First-principles data

PBE+U run on AgPtMnF6 (space group No. 9) finished: lattice constant a = 5.490 Å, lattice constant b = 10.14 Å, lattice constant c = 9.451 Å, β of the conventional cell = 90.10 °
PBE run on Ti4CoNiCu2 (space group No. 99), +1.2% (110) biaxial strain finished: lattice constant a = 3.086 Å, lattice constant c = 11.93 Å, density = 6.376 g/cm³, mean distance to the nearest neighbour = 2.547 Å, shortest distance from Ni to its first shell of neighbours = 2.518 Å, longest distance from Ni to its first shell of neighbours = 3.086 Å
PBEsol run on TiCu (space group No. 187) finished: lattice constant a = 2.649 Å, lattice constant c = 4.527 Å, density = 6.724 g/cm³, mean distance to the nearest neighbour = 2.649 Å, shortest distance from Cu to another atom = 2.649 Å [expt.: TiCu (amorphous): density = 6.25 g/cm³]
r²SCAN run on WN (space group No. 186) finished: lattice constant a = 2.904 Å, lattice constant c = 6.441 Å, density = 13.97 g/cm³, mean distance to the nearest neighbour = 1.998 Å [expt.: WN (hexagonal, P-6m2): density = 15940 kg/m³, or 15.94 g/cm³]
PBEsol run on LaGa2 (space group No. 191), +1% (0001) biaxial strain finished: lattice constant a = 4.339 Å, lattice constant c = 4.332 Å, density = 6.543 g/cm³, mean distance to the nearest neighbour = 2.774 Å, shortest distance from La to its first shell of neighbours = 3.312 Å, longest distance from La to its first shell of neighbours = 3.312 Å [expt.: unstrained LaGa2 (P6/mmm): a = 4.309, c = 4.425 Å (293 K, diffraction)]
PBEsol run on MnCoPdNi (space group No. 25), -1% (010) biaxial strain finished: lattice constant a = 2.603 Å, lattice constant b = 3.604 Å, lattice constant c = 5.147 Å, density = 9.595 g/cm³, mean distance to the nearest neighbour = 2.452 Å, shortest distance from Mn to its first shell of neighbours = 2.401 Å
PBEsol run on ordered Mg0.25Cd0.75S0.5Se0.5 (space group No. 38), -1.2% (010) biaxial strain finished: lattice constant a = 4.136 Å, lattice constant b = 8.456 Å, lattice constant c = 11.64 Å, density = 4.760 g/cm³, mean distance to the nearest neighbour = 2.513 Å, shortest distance from Se to its first shell of neighbours = 2.555 Å
PBE run on CsPt2Se3 (space group R-3m), at 4 GPa finished: lattice constant a = 7.398 Å, lattice constant c = 19.99 Å, density = 7.993 g/cm³, mean distance to the nearest neighbour = 2.623 Å, shortest distance from Pt to its first shell of neighbours = 2.453 Å, longest distance from Pt to its first shell of neighbours = 2.532 Å
PBE run on Li2NiMn3O8 (space group R-3m) (remark: not the ground state) finished: lattice constant a = 5.771 Å, lattice constant c = 14.51 Å, density = 4.350 g/cm³, mean distance to the nearest neighbour = 1.929 Å, shortest distance from Mn to its first shell of neighbours = 1.909 Å, longest distance from Mn to its first shell of neighbours = 1.952 Å
PBE+D3(BJ) run on ordered In0.5Ga0.5S0.25Se0.75 (space group No. 156), -1% (0001) biaxial strain finished: lattice constant a = 3.815 Å, lattice constant c = 16.33 Å, density = 5.147 g/cm³, mean distance to the nearest neighbour = 2.528 Å, shortest distance from S to its first shell of neighbours = 2.417 Å, longest distance from S to its first shell of neighbours = 2.417 Å
PBEsol run on hetaerolite (ZnMn2O4) (remark: not the ground state) finished: lattice constant a = 5.694 Å, lattice constant c = 9.291 Å, density = 5.276 g/cm³, mean distance to the nearest neighbour = 1.927 Å, shortest distance from O to its first shell of neighbours = 1.919 Å, longest distance from O to its first shell of neighbours = 1.971 Å [expt.: a = 8.087 Å (spinel, face-centred spinel cell), density = 5.18 g/cm³ (hetaerolite, tetragonal, specific gravity of mineral)]
PBEsol run on ordered Sn0.75Si0.25C (space group No. 215) finished: lattice constant a = 4.855 Å, density = 6.272 g/cm³, mean distance to the nearest neighbour = 2.017 Å
PBE run on ordered WSe0.5Te1.5, nanosheet finished: lattice constant a = 3.489 Å, lattice constant b = 6.038 Å, mean distance to the nearest neighbour = 2.643 Å, height between the outermost atoms = 3.704 Å, shortest distance from Se to its first shell of neighbours = 2.552 Å, longest distance from Se to its first shell of neighbours = 2.565 Å
PBE run on ordered Si0.5Ge0.5 (space group No. 38), +2.4% (100) biaxial strain finished: lattice constant a = 3.936 Å, lattice constant b = 8.124 Å, lattice constant c = 11.48 Å, density = 3.643 g/cm³, mean distance to the nearest neighbour = 2.437 Å, shortest distance from Si to its first shell of neighbours = 2.420 Å
PBE run on NiCu7 (space group No. 65), pressurized to 4 GPa finished: lattice constant a = 5.095 Å, lattice constant b = 7.136 Å, lattice constant c = 5.095 Å, density = 9.028 g/cm³, mean distance to the nearest neighbour = 2.531 Å, shortest distance from Ni to its first shell of neighbours = 2.530 Å
PBEsol run on ordered Ba0.5Ca0.5HfO3 (space group No. 6), +0.75% [010] uniaxial strain finished: lattice constant a = 4.154 Å, lattice constant b = 5.862 Å, lattice constant c = 5.804 Å, density = 7.407 g/cm³, mean distance to the nearest neighbour = 2.147 Å, shortest distance from Ba to its first shell of neighbours = 2.813 Å
r²SCAN run on HfZrO4 (space group I41/a), +1% uniaxial strain along [001] finished: lattice constant a = 5.061 Å, lattice constant c = 10.51 Å, density = 8.236 g/cm³, mean distance to the nearest neighbour = 2.048 Å, shortest distance from O to its first shell of neighbours = 2.042 Å, longest distance from O to its first shell of neighbours = 2.079 Å
PBE run on BaGa2As2 (space group No. 14), +1.2% (001) biaxial strain finished: lattice constant a = 7.717 Å, lattice constant b = 10.24 Å, lattice constant c = 7.656 Å, density = 5.210 g/cm³, mean distance to the nearest neighbour = 2.707 Å, shortest distance from As to its first shell of neighbours = 2.555 Å [expt.: BaGa2As2 (P21/c): a = 7.495 Å (single crystal, single-crystal X-ray diffraction, on the paper's own axes); unstrained BaGa2As2 (phase not stated): density = 5.53 g/cm³ (200 K, calculated from X-ray cell)]
PBE run on Li5Bi (space group No. 155) finished: lattice constant a = 5.247 Å, lattice constant c = 14.96 Å, density = 3.404 g/cm³, mean distance to the nearest neighbour = 2.953 Å
r²SCAN run on Cu3NbSe2S2 (space group No. 35), +1% (001) biaxial strain finished: lattice constant a = 7.840 Å, lattice constant b = 8.090 Å, lattice constant c = 5.553 Å, density = 4.768 g/cm³, mean distance to the nearest neighbour = 2.355 Å, shortest distance from Se to its first shell of neighbours = 2.440 Å
PBEsol run on TaNbP2 (space group Pmm2), -1% biaxial strain in the (001) plane finished: lattice constant a = 3.283 Å, lattice constant b = 3.283 Å, lattice constant c = 11.40 Å, density = 9.076 g/cm³, mean distance to the nearest neighbour = 2.508 Å, shortest distance from P to its first shell of neighbours = 2.507 Å
PBEsol run on Sn7Si5 (space group No. 156), pressurized to 0.5 GPa finished: lattice constant a = 4.234 Å, lattice constant c = 21.42 Å, density = 4.852 g/cm³, mean distance to the nearest neighbour = 2.581 Å, shortest distance from Sn to its first shell of neighbours = 2.592 Å, longest distance from Sn to its first shell of neighbours = 2.776 Å
PBE+U run on CsFeTiF6 (space group No. 74) finished: lattice constant a = 7.457 Å, lattice constant b = 7.717 Å, lattice constant c = 10.79 Å
PBE+U run on K2FeTe2O6 (space group No. 12) finished: lattice constant a = 10.20 Å, lattice constant b = 5.972 Å, lattice constant c = 7.301 Å, β of the conventional cell = 118.8 °